formula  space group  case  theory  remark  result  experiment
orthorhombic CsFeS2  Imm2  neutral Fe vacancy defect, cell size N_atoms = 32  r²SCAN  -  total magnetization of the cell 2 μB; largest single-site spin moment (m_max) 3.271 μB  -
monoclinic ordered Hf0.75Zr0.125Ti0.125N  Cm  -  vdW-DF-cx  -  DOS within ~0.4 eV of E_F 0.278 states/eV per atom  -
MoPt2-type VNi2  -  (001) surface, thickness t = 15.0 Å  PBEsol  -  average nearest-neighbor distance 2.473 Å; height difference between the highest and lowest nuclei in the film 13.65 Å; smallest interatomic separation 2.467 Å  -
Nb4N3  Fmmm  -  SCAN  -  DOS within ~0.4 eV of E_F 0.353 states/eV per atom  -
ZrO2 (zirconium dioxide)  -  slab model of the (001) surface, ~8 Å thick, outermost Zr replaced by Sn  HSE06@PBE  -  calculated E_gap 3.26 eV  -
monoclinic Sc3HfZr2FeTe2  Pm  -  PBE  doubtful  volumetric mass density 6.962 g cm⁻³; average nearest-neighbor distance 2.785 Å; a 7.671 Å; b 3.650 Å; c 7.824 Å; lattice angle β of the conventional cell 118.5 degrees  -
orthorhombic Pb2TiSnO6  Amm2  (010) surface, thickness t = 4.0 Å  PBE  -  calculated E_gap 1.49 eV  -
orthorhombic Nb2V2CN3  Imm2  -  MACE-MPA-0 (machine-learned potential)  -  K_0 309 GPa  -
monoclinic ordered Li2Si0.5Ge0.5O3  Cm  -  PBEsol  -  calculated E_gap 4.16 eV  -
monoclinic KO3Cl  -  neutral O vacancy defect (2-fold site), 40-atom host supercell, chemical potentials taken from the elemental phases  PBEsol+D3  doubtful: it includes the strain energy of another functional's geometry  formation energy 1.06 eV  -
MnCoFe4O8  F-43m  -  r²SCAN  -  net magnetization 1.42 μB/atom  Co0.5Mn0.5Fe2O4 (Fd-3m): saturation moment per atom 0.53 μB (nanostructure, 4.2 K, VSM to 12 T)
orthorhombic Si3HfO8  Pmmm  -  MACE-MPA-0 (machine-learned potential)  -  V/N 9.2 A^3/atom  -
monoclinic MgSnSi2O6  C2/c  -  r²SCAN  -  volumetric mass density 4.193 g cm⁻³; average nearest-neighbor distance 1.734 Å; a 9.966 Å; b 9.084 Å; c 5.369 Å; lattice angle β of the conventional cell 105.9 degrees  -
Ti12BCSi4  P-62m  -  PET-OMat-S (machine-learned potential)  -  elastic Debye temperature θ_D 616.3 K  -
Sc10InGaN12  C2/m  -  PBE  -  orientationally averaged effective hole mass (harmonic average) 0.406 m₀; energy of mixing ΔE_mix (reference states: Sc5InN6 and Sc5GaN6, both in space group P2/m) 2.751 meV/atom  -
orthorhombic ordered Ga0.6Al0.4P0.4As0.6  Imm2  -  PBEsol  doubtful: it includes the strain energy of another functional's geometry  formation enthalpy -0.39 eV atom⁻¹  -
trigonal ordered HgSe0.5Te0.5  P3m1  (11-20) surface, thickness t = 6.6 Å  PET-OMAD-S (machine-learned potential)  -  surface energy 0.14 J/m^2  -
trigonal Cd2HgSeTe2  P3m1  -  PBEsol  -  formation enthalpy -0.33 eV atom⁻¹  -
tetragonal MgAl2S2Se2  I41md  neutral Al vacancy defect, cell size N_atoms = 28  PBEsol  -  mean outward relaxation of the nearest neighbours around the defect 0.104 Å; maximum host-atom displacement Δr_max 0.306 Å  -
monoclinic Ba2LaTaO6  C2/m  -  PBEsol  -  smallest interatomic separation 1.996 Å  -
GaTe (gallium telluride)  -  neutral Te-on-Ga antisite in a sheet, 36-atom simulation cell, biaxially strained in-plane by +2.4%  LDA  doubtful  workfunction 4.64 eV  -
MnAlGe (manganese aluminum germanide)  -  slab model of the (001) surface, ~12 Å thick, outermost Al replaced by In  PBE  -  net magnetization 0.55 μB/atom  -
WSeS  C2/m  -  HSE06@PBE  -  calculated largest eigenvalue gap in the neighborhood of the Fermi level 1.348 eV; calculated occupied-unoccupied gap 1.348 eV  WSeS (P3m1): optical gap 1.84 eV (film, 1 layer, photoluminescence band centre)
monoclinic HfSSe  P2/m  nanosheet, 3-layer stack  LDA  -  orientationally averaged effective hole mass (harmonic average) 0.176 m₀  -